| formula | space group | case | functional | remark | calculated bandgap [eV] | measured |
|---|---|---|---|---|---|---|
| ZrFe4Si2 | P42/mnm | - | PBEsol+SOC | - | 0.0 | - |
| MgPb2Sn2Se5 | Imm2 | - | HSE06 hybrid DFT | - | 0.4 | - |
| ZrTiPdIn | P4mm | (110) slab, 10.6 Å film | HSE06 hybrid DFT | - | 0.0 | - |
| Sc2O | P-3m1 | (11-20) surface, 6.4 Å film | HSE06 hybrid DFT | - | 0.0 | - |
| Cr₂Pd₂C | - | film with its surfaces parallel to the (101̄1) planes, about 7 Å thick (on the ordered crystal's own axes), with Ti for the outermost Cr | HSEsol | - | 0.0 | - |
| Ga₂BAs₃ | I4̄m2 | (100) slab, 7.5 Å film | HISS | - | 1.1 | - |
| C14 Laves phase CaCd₂ | - | (101̄0) slab, 5.1 Å film | HSE06 hybrid DFT | - | 0.0 | - |
| Sr4Ag | Fdd2 | (010) surface, 11.3 Å film | DFT-LDA | - | 0.0 | - |
| YBi₂Cu₃O₆ | C2/m | - | r2SCAN meta-GGA | - | 1.9 | - |
| InGaPSb | Pmm2 | (100) slab, 10.5 Å film | HSE06 hybrid DFT | - | 1.0 | - |
| Ta8Au | I4/mmm | (001) surface, 6.8 Å film | HSE06 hybrid DFT | - | 0.0 | - |
| MoNiB₂ | - | film with its surfaces parallel to the (001) planes, about 13 Å thick (on the ordered crystal's own axes) | HSE06 hybrid DFT | - | 0.0 | - |
| Sc4CoSb | C2/c | (010) surface, 12.2 Å film | HSE06 hybrid DFT | - | 0.0 | - |
| Pt₅NiGe₃ | Amm2 | (010) slab, 11.5 Å film | HSE06 hybrid DFT | - | 0.0 | - |
| Ca₂MgTe₃ | Immm | - | DSH | - | 2.7 | - |
| Bi₂Te₂S | C2/m | - | rev-vdW-DF2 | - | 0.2 | Bi2Te2S (R-3m): band gap = 0.22 eV (polycrystal, from the Seebeck coefficient against temperature) |
| Mn₂Ni₄Au₂N | I4/mmm | - | PBEsol+SOC | not the ground state | 0.0 | - |
| Pd5Se | C2/m | (010) surface, 8.7 Å film | HISS | - | 0.0 | - |
| Pb₃SnSe₂Te₂ | Cm | (010) slab, 6.6 Å film | HISS | - | 0.9 | - |
| ordered CdS₀.₇₅Se₀.₂₅ | Cm | - | PBEsol+D3(BJ) | - | 1.1 | - |
| Pd5Au4Ag2 | P-1 | (100) surface, 9.5 Å film | DFT (PBEsol) | - | 0.0 | - |
| Pt₃S₂Se₂Te₂ | Cm | (010) slab, 7.7 Å film | r2SCAN meta-GGA | - | 0.0 | - |
| ordered Zr₀.₅Ti₀.₅Sb | P2₁ | (100) slab, 11.0 Å film | DFT-LDA | - | 0.0 | - |
| Nb₈Pt | Fmmm | - | r2SCAN meta-GGA | - | 0.0 | - |
| CuInSiSe₄ | C2 | - | HSE06 hybrid DFT | - | 2.2 | - |
| AgOF | C2/m | (010) slab, 9.6 Å film | HISS | doubtful: the cells may be in different spin or electronic states, so their differences needn't come from the stated change | 1.3 | - |
| SrAlSiH | - | film with its surfaces parallel to the (112̄0) planes, about 8 Å thick, with F for the outermost H | HISS | - | 1.4 | - |
| ScHf₂N₃ | P3̄m1 | (112̄0) slab, 9.5 Å film | HSE06 hybrid DFT | - | 0.0 | - |
| Ba₂CrO₃F | P4/nmm | (100) slab, 9.8 Å film | HISS | - | 3.1 | - |
| MgIn₃Ga₂O₈ | Imm2 | - | r²SCAN+D3(BJ) | - | 0.0 | - |
| ScPt₂In | P4/mmm | (110) slab, 12.1 Å film | DFT (PBEsol) | - | 0.0 | - |
| MoNiP | Pnma | (110) slab, 9.2 Å film | vdW-DF2 | - | 0.0 | bulk MoNiP (Fe2P type, P-62m): band gap = 0 eV (a metal, no gap) |